Computed values

rhombohedral Li₂BiSe₂Br (R3m) by r²SCAN → calculated density 5.00 g/cm^3, formation energy ΔE_cp relative to the most competing phases 9 meV per atom, atomisation energy per atom 3.09 eV atom⁻¹
rhombohedral K₃Ag₃Bi₂ (R3̄m) by HSE → calculated energy gap 1.5 eV
orthorhombic LuSeCl (Pmmn) by r²SCAN+rVV10 → calculated density 5.94 g/cm^3, formation energy ΔE_cp relative to the most competing phases 7 meV per atom, atomisation energy per atom 5.19 eV atom⁻¹
rhombohedral Ba₂BiNbO₆ (R3̄) by an optimally tuned hybrid (PBE-based, with a spin-orbit correction) → calculated direct–fundamental bandgap difference (optimally tuned hybrid functional) 0.03 eV
trigonal LiAgCeCl₆ (P312) by HSE → calculated energy gap 2.1 eV
BaPbZr2O6 (Amm2) by HSE (remark: without LO-TO splitting) → maximum zone-center phonon frequency (no LO-TO splitting) 721 cm^-1
triclinic BaMgAs₂O₇ (P1̄) by r²SCAN → atomic volume 13 Å³ per atom
orthorhombic CdICl (Pna2₁) by r²SCAN → calculated density 4.00 g/cm^3, formation energy ΔE_cp relative to the most competing phases 59 meV per atom, atomisation energy per atom 2.20 eV atom⁻¹
tetragonal Li₂BaSiS₄ (I4̄2m) by DD-r²SCANH with spin-orbit coupling → calculated energy gap 4.5 eV
cubic V₂OsSi (F4̄3m) by r²SCAN → ω_max(Γ) without LO-TO splitting 339 cm^-1, frequency of the lowest-lying optical mode 211 cm^-1, RMS phonon frequency 238 cm^-1
AlTaO4 (P-421m) by r²SCAN → atomic volume 10 Å³ per atom [lab value: AlTaO4 (C2/m): volume 11.73 Å³/atom (diffraction)]
hexagonal NaCaBS₃ (P6̄) by r²SCAN+rVV10 → calculated energy gap 2.4 eV
orthorhombic Li₄MgAl (Immm) by r²SCAN → ΔE_f -0.1 eV atom⁻¹
rhombohedral Pt₃CuAs₈ (R3̄) by r²SCAN → ΔE_f -0.4 eV atom⁻¹
scheelite-type NaIO₄ by r²SCAN → calculated energy gap 2.7 eV
trigonal LiScSe₂ (P3m1) by r²SCAN → static dielectric constant ε_0 14
monoclinic GaMoO₄ (C2/m) by HSE → calculated smallest direct gap 2.16 eV
tetragonal SrNiN (P4₂/mmc) by r²SCAN+rVV10 → ΔE_f -0.7 eV atom⁻¹
rhombohedral LuTiN₂ (R3̄m) by r²SCAN → ΔE_f -1.9 eV atom⁻¹
tetragonal CaPb₄O₅ (I4/m) by r²SCAN → calculated density 8.52 g/cm^3, formation energy ΔE_cp relative to the most competing phases 89 meV per atom, atomisation energy per atom 4.31 eV atom⁻¹
orthorhombic BaCdO₂ (Cmcm), start: HSE06 by G0W0@HSE06 (with r²SCAN's spin-orbit coupling added) → lowest direct QP gap from one-shot GW on HSE06 with spin-orbit interaction included 3.42 eV, E_g^dir − E_g (HSE06+G0W0, with SOC) 0.31 eV
tetragonal ordered Mg₀.₅Hg₀.₅Se (P4̄m2) by r²SCAN+rVV10 → CBM effective mass 0.13 m_e
KPHF5 (P4/nmm) by r²SCAN → magnetic moment 0.0 Bohr magnetons per atom
rhombohedral Sr₂La₂N₃H (R3̄m) by HSE → ΔE_f -1.0 eV atom⁻¹
tetragonal KLaSn (P4/nmm) by r²SCAN → magnetic moment 0.0 Bohr magnetons per atom
monoclinic NaHg₂ScO₄ (C2/m) by an optimally tuned hybrid (PBE-based) → SR exact-exchange weight from optimal tuning 22.8 %, second central moment of the Wannier function used in the tuning procedure 1.00 Å²
trigonal CsAu₃Te₂ (P3̄m1) by r²SCAN+rVV10 → calculated density 8.14 g/cm^3, formation energy ΔE_cp relative to the most competing phases 40 meV per atom, atomisation energy per atom 3.25 eV atom⁻¹
Bi(CO3)F (P-6m2) by r²SCAN → ΔE_f -1.7 eV atom⁻¹
Pb3SnSiS7 (P63) by r²SCAN+rVV10 → ΔE_f -0.7 eV atom⁻¹
trigonal BaAlGeH (P3m1) by an independent-particle absorption spectrum (r²SCAN+rVV10, shifted to HSE06's gap) → optical anisotropy Δn (589 nm) 1.108, optical constant n at 589 nm 4.61, calculated absorption onset offset E_onset − E_g 0.43 eV
tetragonal SrCa₂Hg₂ (I4/mmm), wavelength: 532, thickness: 10 by GGA-PBEsol → lowest principal plasma energy 3.49 eV, reflectivity at 532 nm 62 %, plasmonic quality factor −ε_1/ε_2 at 532 nm 0.92, L* colour parameter 83, a* 1, CIELAB b* 0.00
rhombohedral La₂AsTe (R3̄m) by r²SCAN → atomic volume 32 Å³ per atom